Compound	Symmetry	Case	Method	Remark	Result	experimental value
rutile MoO2	P4_2/mnm	under uniaxial strain of -1% in the [110] direction	MACE-MPA-0 (machine-learned potential)	-	strain energy per atom 1.135 meV/atom; uniaxial stress σ (positive in tension) -2.980 GPa	-
wurtzite GaP	P6_3mc	-	revPBE	-	computed VBM–CBM gap 1.35 eV	GaP (P63mc): band gap 2.19 eV (nanostructure, film, 10 K, photoluminescence excitation)
lead tantalum titanium oxide Pb2TaTiO6	Fm-3m	-	MACE-MPA-0 (machine-learned potential)	without LO-TO splitting	maximum zone-center phonon frequency (no LO-TO splitting) 652 cm-1	-
ordered PbHf0.5Ti0.5O3	I4mm	(100)-plane biaxial strain: -2%	RPBE	-	computed VBM–CBM gap 2.24 eV	-
ordered W0.5Mo0.5S1.5Te0.5	P3m1	(0001)-plane biaxial strain: -3%	PBE+D3(BJ)	-	lowest zone-center optical phonon frequency (negative if imaginary) 36.40 cm-1	-
manganese iron bromide MnFeBr6	R3	(0001)-plane biaxial strain: +3.6%	rev-vdW-DF2	-	computed VBM–CBM gap 0.00 eV	-
intermetallic FeCoPt	C2/m	(100)-plane biaxial strain: +2%	DFT-PBEsol	-	net spin moment 1.60 μ_B/atom	-
rosiaite-type CaSb2O6	-	(10-10) biaxial strain, ε∥ = +2.4%, ε⊥ = 0	DFT-PBEsol	-	avg. NN distance rNN 2.065 Å; shortest O–neighbor distance in the first coordination shell 2.017 Å; distance from O to its farthest first-shell neighbor 2.031 Å	-
Zr3Ge3N8	R-3m	-	LDA (VWN)	-	computed min. direct gap 1.420 eV	-
ordered Cd0.8Hg0.2Se	I-4m2	(100) biaxial strain, ε∥ = +3%, ε⊥ = 0	DFT-r2SCAN	-	computed VBM–CBM gap 0.43 eV	-
ordered CuCoP0.5As0.5	P4mm	-	DFT (LDA)	-	electronic density of states near the Fermi level (within about 0.2 eV) 0.631 states/eV per atom	-
Ca5Mn4CO13	Pm	-	DFT-r2SCAN	-	largest atomic spin magnetic moment 3.720 μB	-
R8 Ge	R-3	+3% biaxial strain in the (0001) plane	DFT-PBE	-	electronic density of states near the Fermi level (within about 0.2 eV) 0.159 states/eV per atom; strain energy per atom 14.84 meV/atom; mean biaxial stress (tension positive) 3.429 GPa	-
MgO	Pm-3n	-	DFT-r2SCAN	-	total energy with respect to the NaCl-type structure 199.5 meV/atom	-
rock-salt CdTe	Fm-3m	-	PET-MAD-S 1.6 (machine-learned potential)	-	average volume per atom 28.2 Å³ per atom	CdTe (F-43m): volume 34.01 Å³/atom (diffraction)
NbPI	P-6m2	-	PBE+D3(BJ)	-	volumetric mass density 6.181 g/cm³; avg. NN distance rNN 2.618 Å; unit cell dimension a 3.620 Å; c-axis lattice parameter 23.75 Å; average I-site bond length (3 nearest neighbors) 2.840 Å	-
LaYAl2O6	I-42m	-1.5% uniaxial strain along [001]	DFT-PBEsol	-	mean strain normal to the load axis 0.482 %	-
lead tin sulfide Pb3Sn2S5	C2/m	-	DFT-PBEsol	-	average volume per atom 24.9 Å³ per atom	-
rhombohedral CrBr3	-	(0001)-plane biaxial strain: -1.5%	rev-vdW-DF2	-	CBM effective mass 1.60 m_e	-
HfGeN2	P4/mmm	-	DFT-PBEsol	-	volumetric mass density 10.04 g/cm³; avg. NN distance rNN 2.250 Å; unit cell dimension a 3.182 Å; c-axis lattice parameter 4.557 Å; average Ge-site bond length (6 nearest neighbors) 2.260 Å	-
Al4As2NSb	Pm	-	LAK	-	electronic density of states near the Fermi level (within about 0.2 eV) 0.092 states/eV per atom	-
intermetallic LiCo4Au2Cd	Pmmm	-	DFT-PBE	doubtful: it includes the strain energy of another functional's geometry	enthalpy of formation 0.35 eV per atom	-
Mo2SSe3	-	sheet, +0.8% uniaxial strain along a shortest lattice vector	DFT-r2SCAN	doubtful	electron affinity (EA) 3.80 eV	-
lithium palladium hydride Li2PdH4	I4/mmm	-	DFT-PBE	-	lowest zone-center optical phonon frequency (negative if imaginary) 202.2 cm-1	-